Computed values

1. K3NbO2S2 (#42), (110) surface, 6.9 Å film: r2SCAN electron affinity 1.85 eV
2. BaNi3 (R-3m), (11-20) surface, 6.1 Å film: r2SCAN density of states within about 0.2 eV of the Fermi level 0.703 states/eV per atom, spin polarisation near the Fermi level -40.58 %, largest spin moment on one atom 0.789 μB
3. MgPt2Al (P4/mmm): OFR2 density of states within about 0.2 eV of the Fermi level 0.267 states/eV per atom, mean Fermi velocity 7.314 10⁵ m/s
4. Ca (calcium metal), (0001) slab, about 13 Å thick, with Cd for the outermost Ca: HSE06 work function 3.41 eV
5. Sc10Sn3Sb3 (P-62m), neutral Sb vacancy, 32-atom cell, from the pure elements: rev-vdW-DF2 (remark: doubtful: it includes the strain energy of another functional's geometry) formation energy 4.00 eV
6. MgZn5S3Te3 (#156), neutral antisite Zn on the Te sublattice (site 3 of 3), 36-atom cell: r2SCAN mean outward shift of the defect site's first shell of neighbours -0.104 Å, largest shift of a host atom 0.154 Å
7. SrMoNiP2 (I-4m2): r2SCAN density of states within about 0.2 eV of the Fermi level 0.412 states/eV per atom, shear modulus (Hill average) 42.30 GPa, Young's modulus (Hill average) 109.2 GPa, elastic constant C11 188.4 GPa, elastic constant C12 68.12 GPa, elastic constant C13 50.88 GPa
8. MgAl2Te4 (#40): WC hole mass (harmonic mean over directions) 0.628 m_e
9. B2 RhAl (Pm-3m), Ru substituting for Al, 6.25% Ru: mBEEF density of states within about 0.4 eV of the Fermi level 0.408 states/eV per atom, spin polarisation near the Fermi level -1.57 %
10. Y8Sb3Te4S (#166), Ge substituting for Sb, 1 in 6: MS0 (remark: doubtful: it includes the strain energy of another functional's geometry) substitution energy -0.06 eV
11. Lu4Al3GaC4 (Cm): r2SCAN bulk modulus 114 GPa
12. Ru2GeSi (#225): PBEsol+DMFT calculated band gap 0.00 eV [measured: RuSi0.5Ge0.5 (alloy, P213): band gap 0.2 eV (electrical transport)]